crystal	space group	system	method	remark	calculated band gap Eg [eV]	observed
BaPtH6	R-3m	-	HSE06	-	3.74	-
OsP4	P21/c	-	HSE06	-	2.01	OsP4 (r, CdP4 type, P21/c): band gap = 0.4 eV (powder, 300 to 500 K, thermal gap, twice the resistivity activation energy, resistivity vs temperature)
BiSb	Cmc21	no spin	r2SCAN+D4	-	0.00	-
Ac2NiTiO6	R-3	-	HSE06	-	4.57	-
Rb₃Cu₈Se₆ (rubidium copper selenide)	C2/m	-	r²SCAN	-	0.00	band gap = 0 eV (metallic, no gap)
Li₂MgZrO₄ (lithium magnesium zirconium oxide)	I4̄m2	-	DD-r2SCANH with spin-orbit coupling	-	6.02	-
CsAgCl2	Pa-3	-	HSE06	-	4.86	CsAgCl2 (Cmcm): optical gap = 4.38 eV (powder, indirect, microcrystals grown with NaCl additive (Na/Ag = 0.5), Tauc plot)
BaBePH	P3m1	-	HSE06	-	2.08	-
PrAlO3	R-3c	-	HSE06	4f levels left out	5.59	-
Y₃CHSe₂	P6₃/mmc	-	DD-r2SCANH with spin-orbit coupling	-	0.93	-
Li₃NbSeS₃	I4̄3m	-	HSEsol	-	1.88	-
RbOH·H₂O	Cmc2₁	-	PBE	-	4.15	-